Compound  Method  Calculated smallest direct gap [eV]  lab value
high quartz (silicon dioxide)  HSE06  7.523  SiO2 (P42/mnm): optical gap 8.75 eV (single crystal, 290 K, optical absorption threshold)
4H-carborundum  GW (G0W0@PBE)  4.328  SiC (cubic, F-43m): smallest direct gap 6.0 eV (300 K)